DFT results

CaNiGe (P4/nmm) by PET-OMat-S (machine-learned potential) => ΔE$_f$ -0.54 eV/atom
Cs$_2$MgI$_2$Cl$_2$ (I4/mmm) by PET-OMAD-S (machine-learned potential) => bulk modulus K 15 GPa
Ir3Ru (P4/mmm) by GGA-PBEsol => electronic density of states near the Fermi level (within about 0.2 eV) 0.900 states/eV per atom, mean magnitude of the group velocity on the Fermi surface 6.414 10⁵ m/s, direction-averaged Drude plasma frequency 9.906 eV, ħω_p,ab 10.06 eV, intraband plasma energy for polarisation parallel to the c axis 9.592 eV, product of resistivity and electron mean free path, averaged over directions 4.003 10⁻¹⁶ Ω m²
RuGaGe (F-43m) by GGA-PBEsol (remark: without LO-TO splitting) => top zone-centre optical mode 186 1/cm
HfZrInAl (P4mm), with the lattice vectors of HfTiInAl by r²SCAN => ρλ perpendicular to the c-axis 8.365 10⁻¹⁶ Ω m²
V$_3$C (Cmcm) by HSE => computed electronic band gap 0.00 eV
Co$_5$Si (Cmmm) by GGA-PBEsol => polycrystalline P-wave velocity 6.527 km/s, polycrystalline transverse sound velocity 3.451 km/s, Debye temperature from elastic constants 528.1 K
TiTa$_4$ (R-3m), (0001)-plane biaxial strain: -2.4% by GGA-PBEsol (remark: without LO-TO splitting) => top zone-centre optical mode 197 1/cm
SrHfNb$_2$O$_8$ (P-3m1) by r2SCAN+D3(BJ) => harmonic average of the effective mass of holes over crystal directions 3.200 m_0
Co3InN (Pm-3m) by r²SCAN => lattice constant a 3.821 Å, density 9.096 g/cm^3, average distance from each atom to its closest neighbor 2.069 Å, N–neighbour distance averaged over the 6 closest atoms 1.911 Å; vs experimental value: a = 3.854 Å (powder diffraction)
Au$_2$SiS$_3$ (Cc) by r2SCAN-L => ΔE$_f$ -0.31 eV/atom
Mg2SeTe (I-42d), -1.2% biaxial strain in the (001) plane by GGA-PBEsol => static dielectric constant ε$_0$ 7.7
Sn$_5$S$_2$Se$_2$Te (R3m), with the lattice vectors of Ge$_5$S$_2$Se$_2$Te by GGA-PBEsol (remark: doubtful: it relaxed to a cell whose proportions differ from the given one's by over 8%) => electronic density of states near the Fermi level (within about 0.2 eV) 0.121 states/eV per atom
Rb$_2$LiTlI$_4$ (P2/m) by DFT-LDA => cell volume per atom 38.2 Å³/atom
Ga$_6$P$_5$Sb (P3m1) by optB88-vdW => cell volume per atom 22.6 Å³/atom
Sc$_2$InAlN$_4$ (R3m) by MACE-MPA-0 (machine-learned potential) => ΔE$_f$ -1.15 eV/atom
Pt$_3$RhCu$_2$Al$_6$ (I4mm) by r²SCAN => cell volume per atom 13.8 Å³/atom
L12 MnNi$_3$, (001)-plane biaxial strain: +0.8% by GGA-PBEsol => cell volume per atom 10.8 Å³/atom; vs experimental value: unstrained MnNi3 (Pm-3m): volume 11.60 Å³/atom (diffraction)
Nb$_3$Ru (C2/m) by HSE => computed electronic band gap 0.00 eV
HfCr$_2$ (Fd-3m) by WC => electronic density of states near the Fermi level (within about 0.2 eV) 0.582 states/eV per atom
Au$_4$AgSn$_3$ (Pmm2), +2% [001] uniaxial strain by GGA-PBEsol (remark: without LO-TO splitting) => top zone-centre optical mode 177 1/cm
Sc4Zn3Ga (R-3m) by PET-MAD-S 1.6 (machine-learned potential) => lowest zone-center optical phonon frequency (negative if imaginary) 90.44 1/cm
CuAgHgSiTe$_4$ (I-4) by DFT-LDA => cell volume per atom 28.5 Å³/atom
Al$_3$PAsSb (P3m1) by PET-OMat-S (machine-learned potential) => bulk modulus K 62 GPa